First-principles data

Hg4S3Te in Pmn21 by r2SCAN+D4 -> volume 28 Å³/atom
trigonal silver dicyanamide (AgC2N3), +3% uniaxial strain parallel to [1-100] by DFT (PBEsol) (remark: doubtful: two programs disagree under PBEsol) -> volume 15 Å³/atom [expt.: unstrained AgC2N3 (Pnma): volume = 14.53 Å³/atom (diffraction)]
trigonal HfTiZr4N6 in P3m1, No. 156 by DFT (PBEsol) -> resistivity at 300 K 16 μΩ cm
tetragonal SnCd2SiAs4 in I-42m, No. 121, +2.4% uniaxial strain parallel to [100] by MACE-MPA-0 (machine-learned potential) -> energy relative to the unstrained cell 1.506 meV/atom, uniaxial stress, positive in tension 0.765 GPa